DFT results

Measurements on unstrained TiO2 (P21/c) find a volume of 8.68 Å³/atom (diffraction). Within PBEsol, baddeleyite titanium(IV) oxide (-1.6% biaxial strain in the (001) plane) is found to have an average volume per atom of 9.4 Å3/atom.
In experiments on InF3 (R-3c), the band gap is 8.2 eV. Within PBE0, InF3 [Pm-3m] is found to have a computed minimum vertical band gap of 7.216 eV.
Within PBEsol, ordered Ge1.5Sn1.5N4 [P-6] is found to have an electron effective mass of 0.16 m0.
Within SevenNet-l3i5 (machine-learned potential), CsPbCl2Br perovskite [P4/mmm] (-2% uniaxial strain along [100]) is found to have an average volume per atom of 39.0 Å3/atom.
Within PBE, Cu3TaSe4 (copper tantalum selenide) [P-43m] is found to have an average volume per atom of 23.6 Å3/atom.
Ti3CN2 [P21/m] (-1% biaxial strain in the (001) plane) was studied in PBE, where its average volume per atom equals 9.6 Å3/atom.
VPtSe4 [C2/m] (+1.2% biaxial strain in the (100) plane) was studied in PBE+D3(BJ), where its average DOS within approximately ±0.2 eV of the Fermi level equals 0.412 states/eV per atom, its degree of spin polarisation around EF equals 62.31 %, its maximum spin magnetic moment on a single atom equals 1.331 μB, its elastic strain energy equals 2.227 meV atom⁻¹ and its average in-plane stress (tensile positive) equals 1.482 GPa.
ordered Na0.5Li0.5BiO3 [R3] (on the lattice of NaLiNb2O6) was studied in PBEsol, where its average nearest-neighbour interatomic distance equals 2.032 Å and its average of the 6 shortest interatomic distances from the Bi site equals 2.089 Å.
CsNC [Amm2] was studied in PBEsol, where its directionally averaged hole effective mass (harmonic mean) equals 1.804 m0.
Within r2SCAN, Pb3CdSn2S6 [Cmmm] (-1.5% biaxial strain in the (100) plane) (remark: doubtful: the average over energy may be far from the value at the Fermi level itself, and can even change the other way) is found to have an average DOS within approximately ±0.4 eV of the Fermi level of 0.029 states/eV per atom.
NbMo3S8 [P-6m2] (-1.5% uniaxial strain along [0001]) was studied in GFN1-xTB (tight binding) (remark: doubtful: it relaxed to a cell whose proportions differ from the given one's by over 8%), where its average DOS within approximately ±0.4 eV of the Fermi level equals 0.229 states/eV per atom, its elastic strain energy equals 1.163 meV atom⁻¹ and its stress along the uniaxial loading direction (positive for tension) equals -1.473 GPa.
Within PBE, GeSiN2O [P21] (-2.4% biaxial strain in the (001) plane) is found to have a computed minimum vertical band gap of 3.883 eV.